r²SCAN+D3(BJ) predicts that SrPtSb-type BaPtAs has a calculated bandgap of 0.0 eV.
HSE06+D3(BJ) predicts that CdNSe2S in P-1, no. 2 has a calculated bandgap of 0.0 eV.
HSE gives AuNi7 in Fm-3m, no. 225 a calculated bandgap of 0.0 eV.
DFT-LDA predicts that InGa3N3As in P3m1, no. 156 has a calculated bandgap of 0.0 eV.
r²SCAN predicts that ordered BeSe0.5Te0.5 in I-42d, no. 122 (+1.5% (100) biaxial strain) has a calculated bandgap of 2.5 eV.
TASK gives Cd3STe2 in Imm2, no. 44 a calculated bandgap of 1.8 eV.
evGW0@r²SCAN predicts that In2Si4O11 in P-1, no. 2 has a calculated bandgap of 5.2 eV.
rSCAN predicts that GaAl2P2As in P3m1, no. 156 has a calculated bandgap of 1.7 eV.
r²SCAN predicts that GaAl2As3 in P3m1 has a calculated bandgap of 1.6 eV.
HSE12s predicts that CaPd3B in P4mm, no. 99 (+4.5% [001]/[110] shear strain) has a calculated bandgap of 0.0 eV.
vdW-DF3-opt1 gives LiGeP in P3m1, no. 156 a calculated bandgap of 0.4 eV.
TASK predicts that iodine trichloride in P-1, no. 2 (at 4 GPa) has a calculated bandgap of 2.2 eV.
vdW-DF3-opt1 gives Be2SSe in I-42d (+1.6% uniaxial strain along [100]) a calculated bandgap of 2.8 eV.
rSCAN gives ScGaAl2N4 in Cmmm, no. 65 (under uniaxial strain of -1.2% in the [100] direction) a calculated bandgap of 2.6 eV.
HSEsol gives V2Al in I4/mmm, no. 139 a calculated bandgap of 0.0 eV.
HLE17 gives MgCdZn2Te4 in I-42m, no. 121 a calculated bandgap of 2.0 eV.
Experimentally, unstrained ScS (Fm-3m) has a band gap of 0 eV (a metal, no gap). M06-SX predicts that rock-salt ScS in Fm-3m (-1.5% uniaxial strain along [001]) has a calculated bandgap of 0.0 eV.
HSE12 gives NiPt2Au9 in C2/m, no. 12 (+3% (001) biaxial strain) a calculated bandgap of 0.0 eV.
HSE06+D3(BJ) predicts that NbSnS2Se2 in P-6m2, no. 187 (at 2 GPa) has a calculated bandgap of 0.0 eV.
mTASK gives Ga2AlP2As in Imm2, no. 44 (+3% (010) biaxial strain) a calculated bandgap of 2.2 eV.
Measurements on Si3N4 (amorphous) find a band gap of 5.0 eV (stoichiometric). GFN1-xTB (tight binding) gives β-silicon nitride a calculated bandgap of 4.9 eV.
HSE predicts that Mg2CdZnTe4 in Cm (+1.5% uniaxial strain along [010]) has a calculated bandgap of 2.3 eV.
HSE predicts that ZrHf2Mo in P4/mmm, no. 123 (constrained to the ZrTi2Mo lattice) has a calculated bandgap of 0.0 eV.
HSE predicts that calcium titanate-type magnesium aluminate (uniaxially strained by +1% along [001], zero transverse strain) has a calculated bandgap of 7.0 eV.